Calculated properties

crystal	theory	unit-cell parameter a [Å]	b lattice parameter [Å]	c lattice constant [Å]	density [g/cm3]	average nearest-neighbor distance ⟨dNN⟩ [Å]	observed
polar orthorhombic ZrO2	DFT (PBE)	5.324	5.102	5.130	5.874	2.077	a = 5.26, b = 5.068, c = 5.077 Å (diffraction, on the paper's own axes); ZrO2 (phase not stated): density = 5.75 g/cm³ (293 K)